Task: estimate the DFT-PBEsol result for BaSrAs₄O₁₂ (P2/m).
Answer: ρ 5.020 g/cm^3, mean NN distance 1.938 Å, lattice constant a 4.923 Å, cell parameter along the b axis 8.530 Å, unit-cell edge length c 5.645 Å and conventional unit-cell parameter β 90.09 degrees

Q: What does DFT-r2SCAN give for Ga₃PSb₂ (Imm2)?
A: The lattice constant a is 4.177 Å, the cell parameter along the b axis is 12.52 Å, the unit-cell edge length c is 5.892 Å, the ρ is 5.215 g/cm^3, the mean NN distance is 2.464 Å and the minimum first-shell distance around Ga is 2.364 Å.

Task: estimate the HSEsol result for YSc₃AlN₅ (Cm).
Answer: computed bandgap 1.19 eV

Q: What does GLLB-SC give for TiZrO4 (P21) (remark: doubtful)?
A: The electron effective mass m* is 3.52 m_0.

Q: What does DFT-PBEsol give for BaFe₂P₂I₂ (Immm) (spins alternating (110) planes)?
A: The magnetic moment per atom is 0.00 μ_B/atom.

Task: estimate the DFT-PBE result for AlB2N2P (P3m1).
Answer: electron effective mass m* 0.53 m_0

Task: estimate the PET-OMat-S (machine-learned potential) result for InGaAlSb3 (P3m1) (+1.5% biaxial strain in the (0001) plane, other dimensions held) (remark: without LO-TO splitting).
Answer: highest-frequency Γ mode without LO–TO splitting 293 1/cm

Q: What does DFT-PBEsol give for BaCaZr₂O₆ (P4/mmm) (started as P4/mmm (form 2))?
A: The computed Eg^dir is 3.471 eV.

Q: What does revPBE give for germanium(II) sulfide (P6₃/mmc) (remark: doubtful: it includes the strain energy of another functional's geometry)?
A: The formation enthalpy is -0.12 eV per atom.
As measured, GeS (Pnma) has a formation enthalpy of -69 kJ/mol (298 K).

Task: estimate the DFT-PBE result for B2 CdAg (remark: without LO-TO splitting).
Answer: highest-frequency Γ mode without LO–TO splitting 121 1/cm

Q: What does MACE-MPA-0 (machine-learned potential) give for TiFe₃B₄ (Pm) (remark: without LO-TO splitting)?
A: The highest-frequency Γ mode without LO–TO splitting is 727 1/cm.

Q: What does DFT-PBEsol give for PbSi₃C₃Sn (P3m1)?
A: The density of states within about 0.2 eV of the Fermi energy is 0.217 states/eV per atom.

Task: estimate the DFT-r2SCAN result for NaNi5O6 (C2/m).
Answer: largest local spin magnetic moment μ_spin 1.580 μ_B

Q: What does MACE-MPA-0 (machine-learned potential) give for IrCoNiSi₆ (I4mm)?
A: The isotropic shear modulus μ (Hill approximation) is 48.65 GPa, the aggregate Young's modulus Y (VRH) is 133.6 GPa, the single-crystal elastic constant C11 is 244.6 GPa, the single-crystal elastic constant C12 is 112.8 GPa, the single-crystal elastic constant C13 is 160.4 GPa and the single-crystal elastic constant C33 is 232.6 GPa.

Q: What does DFT-PBEsol give for Ga4AlN5 (I-4m2) (remark: doubtful: it includes the strain energy of another functional's geometry)?
A: The formation enthalpy is -0.79 eV per atom.

Task: estimate the DFT-PBE result for Si8C7Ge (Pm).
Answer: minimum first-shell distance around C 1.870 Å and longest C bond length in the first coordination shell 1.990 Å

Q: What does AM05 give for sodium lanthanum titanate (Amm2) (+5.4% shear strain between [010] and [001])?
A: The computed bandgap is 2.16 eV.

Task: estimate the revPBE+D3(BJ) result for ordered LiBr₀.₅Cl₀.₅ (Fd3̄m) (remark: doubtful: it includes the strain energy of another functional's geometry).
Answer: energy difference ΔE with respect to the P4/mmm ordered configuration -5.945 meV per atom

Task: estimate the DFT-PBEsol result for B20 NiSi (P213).
Answer: density of states within about 0.2 eV of the Fermi energy 0.333 states/eV per atom

Q: What does PBE+SOC give for ZrO2 (Fm-3m) (on the lattice of CeO2)?
A: The computed Eg^dir is 3.051 eV.
Experiment gives unstrained ZrO2 (monoclinic, P21/c) a smallest direct gap of 5.3 eV (electron energy loss spectroscopy).

Q: What does DFT-PBE give for RuVO4 (Cmmm)?
A: The formation enthalpy is -1.69 eV per atom.

Task: estimate the DFT-PBEsol result for Ba₂SrTi₃O₉ (Amm2) (+0.8% biaxial strain in the (001) plane).
Answer: average volume per atom 12.5 Å³/atom

Q: What does DFT-PBEsol give for ordered Ta₀.₇₅Nb₀.₂₅Al₂ (P3m1)?
A: The density of states within about 0.4 eV of the Fermi energy is 0.556 states/eV per atom.

Q: What does PBE+D3(BJ) give for GeBi₂I₂ (R3̄m) (+1.2% biaxial strain in the (0001) plane) (remark: doubtful)?
A: The density of states within about 0.2 eV of the Fermi energy is 0.038 states/eV per atom.

Q: What does rev-vdW-DF2 give for NbWSe₂Te₂ (P3m1) (-1.5% biaxial strain in the (0001) plane)?
A: The lattice strain Δd/d0 of the (0001) planes is 0.648 %.

Q: What does DFT-HSE06 give for a 2D form of SnPtS₂Se₂ (remark: doubtful: the k-points may have missed a band edge, or a crossing of bands)?
A: The computed bandgap is 1.59 eV.

Q: What does DFT-PBEsol give for HfTiN2 (P-6m2)?
A: The lattice constant a is 3.031 Å, the unit-cell edge length c is 5.227 Å, the ρ is 10.16 g/cm^3 and the mean NN distance is 2.168 Å.

Q: What does DFT-PBE give for Ti₃Co₃Si₂Ge (P6̄)?
A: The lattice constant a is 6.089 Å, the unit-cell edge length c is 3.702 Å, the ρ is 6.276 g/cm^3, the mean NN distance is 2.420 Å, the minimum first-shell distance around Ti is 2.566 Å and the longest Ti bond length in the first coordination shell is 3.192 Å.

Task: estimate the DFT-PBEsol result for ScLuAl2O6 (P21/c).
Answer: electron effective mass m* 0.43 m_0

Task: estimate the DFT (LDA) result for ordered Ga₀.₂₅In₀.₇₅N (P3m1).
Answer: computed bandgap 0.00 eV

Task: estimate the MACE-MPA-0 (machine-learned potential) result for Fe₃Rh₂Co₃Ga₂ (P4mm).
Answer: lowest optical phonon frequency at Γ (imaginary shown as negative) 77.22 1/cm

Q: What does PBEsol+SOC give for MgHgBi (F4̄3m) (remark: doubtful)?
A: The average vF is 5.972 10⁵ m/s.